HSE06 run on Cs2Li3GaO4 in Ibam, point defect N_O, substituted fraction x = 1/16 finished: calculated width of the largest electronic gap close to EF = 2.481 eV, calculated HOMO-LUMO energy gap ΔEHL = 2.481 eV, total magnetic moment per cell = 1 Bohr magnetons, largest on-site spin moment = 0.672 Bohr magnetons
HSE06 run on Cd5S3Se2 in C2 finished: calculated width of the largest electronic gap close to EF = 1.799 eV, calculated HOMO-LUMO energy gap ΔEHL = 1.799 eV
PBEsol run on ScTl2InBr6 in R3, S substituting for Br (site 2 of 2), 1 in 18 finished: calculated width of the largest electronic gap close to EF = 1.136 eV, calculated HOMO-LUMO energy gap ΔEHL = 0.094 eV
r²SCAN run on MgZn2O3 in P-3m1 finished: calculated width of the largest electronic gap close to EF = 2.261 eV, calculated HOMO-LUMO energy gap ΔEHL = 2.261 eV [experimental value: MgZn2O3 (alloy, P63mc): band gap 3.99 eV (film, optical transmission)]